First-principles data

strontium metaniobate in C2221, No. 20 was studied in HSE06, where its theoretical electronic band gap equals 4.43 eV. Experiment gives SrNb2O6 (P21/c) a band gap of 4.18 eV (powder, UV-vis diffuse reflectance absorption edge).

Within r2SCAN, Zr4NbC4 in I4/m, No. 87 is found to have a G of 129 GPa and a Young's modulus E of 318 GPa.

PtVO4 in I41md, No. 109 was studied in r2SCAN (remark: without scattering by spins), where its BTE-calculated LTC along the a axis at 300 K using r2SCAN equals 19.20 W/m-K, its lattice thermal cond. κ_latt ∥ b (T = 300 K, r2SCAN, Boltzmann eq.) equals 19.20 W/m-K, its lattice thermal conductivity along the c axis at 300 K (BTE, r2SCAN) equals 30.34 W/m-K, its r2SCAN-BTE orientationally averaged lattice thermal conductivity at 300 K in the isotopically pure limit equals 22.98 W/m-K and its maximum directional lattice thermal conductivity at 300 K from the Boltzmann transport equation with r2SCAN equals 30.34 W/m-K.

RaGe6N8 in Imm2, No. 44 was studied in r2SCAN, where its G equals 81 GPa and its Young's modulus E equals 201 GPa.

AgCd2InS4 in Cm, No. 8 was studied in HSE06 with spin-orbit coupling where it matters, at 300 K, where its HSE06 hole DOS mass equals 1.77 m_e.

Within revTPSS, Sc2TiPt3 in P4/mmm, No. 123 is found to have a mass per unit volume of 11.86 g/cm^3 and a total DOS at the Fermi energy of 0.78 per eV per atom.

Within r2SCAN+rVV10, a (001) slab of Ag2ZrF7 in C2/c, No. 15 is found to have a surface energy γ of 0.52 J/m^2.

Gd4O4Se3 in Cm, No. 8 was studied in HSE06, where its theoretical smallest direct gap equals 1.71 eV. As measured, Gd4O4Se3 (C2/m) has a band gap of 1.46 eV (powder, diffuse reflectance).

Sm3TiSb5 in P63/mcm, No. 193 was studied in r2SCAN, where its heat of formation equals -1.04 eV/atom.

Ce3GeO8 in I-42m, No. 121 was studied in HSE06, where its theoretical electronic band gap equals 3.41 eV.

A (110) slab of HfFe2Si2 in Pbcm, No. 57 was studied in r2SCAN, where its work function φ equals 4.65 eV.

ZrS2 in P-3m1 was studied in HSE06+D3, of the electrons alone, at long wavelengths, where its refractive index anisotropy (Δn) equals 0.666 and its refractive index n equals 2.833. In experiments on it, the refractive index is 3.14 (in the basal plane).

Y2MnFeO6 in P21/c was studied in HSE06, on the structure from r2SCAN+U, of the electrons alone, at long wavelengths, where its refractive index n equals 2.234 and its refractive index anisotropy (Δn) equals 0.080.

TlDyTe2 in R-3m, No. 166 (temperature: 300) was studied in HSE06, where its largest eigenvalue of the κ_l tensor at 300 K (HSE06 + BTE) equals 0.90 W/m-K, its direction-averaged LTC in the isotopically pure limit at 300 K (phonon BTE at the HSE06 level) equals 0.81 W/m-K, its Γ_4ph/Γ_total of heat-carrying modes (300 K, BTE, HSE06) equals 22.0 %, its phonon mean-free-path at a normalised accumulated thermal conductivity of 0.5 at 300 K (Peierls–Boltzmann equation, HSE06) equals 8.9 nm, its κ_ph(300 K) along a from HSE06 Boltzmann transport calculations equals 0.90 W/m-K and its HSE06 phonon thermal conductivity in the b direction at 300 K from Boltzmann transport theory equals 0.90 W/m-K.

Within r2SCAN+rVV10, Nd3NS3 in Pnma, No. 62 is found to have a heat of formation of -2.25 eV/atom.

Ti5NbC3 in C2/m, No. 12 was studied in r2SCAN+rVV10 (remark: the magnetic order is undecided), where its total magnetic moment per atom equals 0.05 μB/atom.